Computed values

Q: What does PET-OMat-S (machine-learned potential) give for tetragonal Cl1 N1 Pt2 (space group No. 115) ((001) biaxial strain, ε = -1.6%) (remark: without LO-TO splitting)?
A: The ω_max(Γ) is 715 cm^-1.

Task: estimate the GGA-PBEsol result for tetragonal Al1 B2 Ga1 P4 (space group No. 111) (remark: without LO-TO splitting).
Answer: ω_max(Γ) 671 cm^-1

Task: estimate the MACE-MPA-0 (machine-learned potential) result for rhombohedral Ag3 Bi1 O3 (space group No. 161) (remark: without LO-TO splitting).
Answer: ω_max(Γ) 481 cm^-1

Task: estimate the SevenNet-l3i5 (machine-learned potential) result for cubic Cu4 O8 Si1 Sn1 (space group No. 216) (remark: without LO-TO splitting).
Answer: ω_max(Γ) 701 cm^-1

Q: What does PET-MAD-S 1.6 (machine-learned potential) give for orthorhombic Si2 Ti1 V1 (space group No. 65) (remark: without LO-TO splitting)?
A: The ω_max(Γ) is 378 cm^-1.

Q: What does SevenNet-l3i5 (machine-learned potential) give for monoclinic As1 Bi4 Br1 O4 (space group No. 12) (remark: without LO-TO splitting)?
A: The ω_max(Γ) is 434 cm^-1.

Q: What does GGA-PBEsol give for L10 PdPt (remark: without LO-TO splitting)?
A: The ω_max(Γ) is 216 cm^-1.

Task: estimate the SevenNet-0 (machine-learned potential) result for rhombohedral Eu1 Si8 Sr3 (space group No. 155) (remark: without LO-TO splitting).
Answer: ω_max(Γ) 344 cm^-1

Q: What does GGA-PBEsol give for ZrHf3N4 (space group C2/m) (remark: without LO-TO splitting)?
A: The ω_max(Γ) is 532 cm^-1.

Q: What does PET-OMAD-S (machine-learned potential) give for trigonal Al1 B2 In1 N4 (space group No. 156) (remark: without LO-TO splitting)?
A: The ω_max(Γ) is 1184 cm^-1.

Task: estimate the SevenNet-0 (machine-learned potential) result for Re2CoB2 (space group P4/mbm) (remark: without LO-TO splitting).
Answer: ω_max(Γ) 589 cm^-1

Task: estimate the GFN1-xTB (tight binding) result for In4P2AsSb (space group Pmm2) (remark: without LO-TO splitting).
Answer: ω_max(Γ) 325 cm^-1

Q: What does MACE-MPA-0 (machine-learned potential) give for monoclinic Cd5 S2 Te8 Zn5 (space group No. 8) (remark: without LO-TO splitting)?
A: The ω_max(Γ) is 253 cm^-1.

Task: estimate the PET-OMAD-S (machine-learned potential) result for monoclinic Ag1 Al2 Cu1 (space group No. 10) ((001) biaxial strain, ε = -2.4%) (remark: without LO-TO splitting).
Answer: ω_max(Γ) 363 cm^-1

Q: What does PBE+D3 give for tetragonal C1 Ge2 O2 (space group No. 119) ((001) biaxial strain, ε = -0.5%) (remark: without LO-TO splitting)?
A: The ω_max(Γ) is 772 cm^-1.

Task: estimate the MACE-MPA-0 (machine-learned potential) result for cubic Au1 Bi1 Ni2 (space group No. 225) (remark: without LO-TO splitting).
Answer: ω_max(Γ) 115 cm^-1

Task: estimate the GGA-PBEsol result for tetragonal Na1 O2 Sb1 (space group No. 99) ((110) biaxial strain, ε = +2%) (remark: without LO-TO splitting).
Answer: ω_max(Γ) 424 cm^-1

Q: What does GGA-PBEsol give for ScAlN2 (space group P-3m1) (+1.5% biaxial strain in the (0001) plane, other dimensions held) (remark: without LO-TO splitting)?
A: The ω_max(Γ) is 722 cm^-1.

Q: What does EAM (force field) give for orthorhombic Fe2 Ni1 Pd1 (space group No. 25) (remark: without LO-TO splitting)?
A: The ω_max(Γ) is 253 cm^-1.

Q: What does GFN1-xTB (tight binding) give for willemite-II Si3N4 (space group No. 220) (ε_[111] = +1%, uniaxial) (remark: without LO-TO splitting)?
A: The ω_max(Γ) is 747 cm^-1.
When unstrained Si3N4 (P63/m) is measured, the highest zone-centre phonon is 1047 cm⁻¹ (Raman).

Q: What does GGA-PBE give for YNbN2S (space group P-6m2) (remark: without LO-TO splitting)?
A: The ω_max(Γ) is 791 cm^-1.

Q: What does GGA-PBEsol give for tetragonal Ga1 N4 Sc1 Y2 (space group No. 99) (remark: without LO-TO splitting)?
A: The ω_max(Γ) is 731 cm^-1.

Task: estimate the r²SCAN result for rutile TiO2 (space group No. 136) ((001) biaxial strain, ε = -0.5%) (remark: without LO-TO splitting).
Answer: ω_max(Γ) 821 cm^-1
In experiments on unstrained TiO2 (rutile, P42/mnm), the highest zone-centre phonon is 826 cm⁻¹ (Raman).

Q: What does PET-OMat-S (machine-learned potential) give for monoclinic Ge1 Pt4 Si3 (space group No. 6) (remark: without LO-TO splitting)?
A: The ω_max(Γ) is 391 cm^-1.

Q: What does PW91 give for a nanosheet of In1 Te1 (-1% in-plane biaxial strain) (remark: without LO-TO splitting)?
A: The ω_max(Γ) is 199 cm^-1.

Q: What does PET-OMat-S (machine-learned potential) give for trigonal Pb1 S1 Se1 Zn1 (space group No. 156) (remark: without LO-TO splitting)?
A: The ω_max(Γ) is 277 cm^-1.

Task: estimate the PET-OMat-S (machine-learned potential) result for orthorhombic C1 Co2 O1 Pb1 (space group No. 69) (remark: doubtful: it relaxed to a cell whose proportions differ from the given one's by over 8%; without LO-TO splitting).
Answer: ω_max(Γ) 851 cm^-1

Task: estimate the GFN1-xTB (tight binding) result for hexagonal Nb1 Se8 W3 (space group No. 187) (remark: without LO-TO splitting).
Answer: ω_max(Γ) 309 cm^-1

Task: estimate the GGA-PBE result for hexagonal P4 Si3 (space group No. 173) (remark: without LO-TO splitting).
Answer: ω_max(Γ) 526 cm^-1
When P4 Si3 (P-43m) is measured, the highest zone-centre phonon is 494 cm⁻¹ (nanostructure, infrared absorption).

Q: What does MACE-MPA-0 (machine-learned potential) give for rhombohedral Al1 Ni2 O6 V1 (space group No. 146) (remark: without LO-TO splitting)?
A: The ω_max(Γ) is 748 cm^-1.

Task: estimate the GGA-PBEsol result for a sheet of InSbSe3 (remark: without LO-TO splitting).
Answer: ω_max(Γ) 208 cm^-1

Q: What does SevenNet-l3i5+D3(BJ) (machine-learned potential) give for rhombohedral Ga1 In1 Te2 (space group No. 160) (remark: without LO-TO splitting)?
A: The ω_max(Γ) is 228 cm^-1.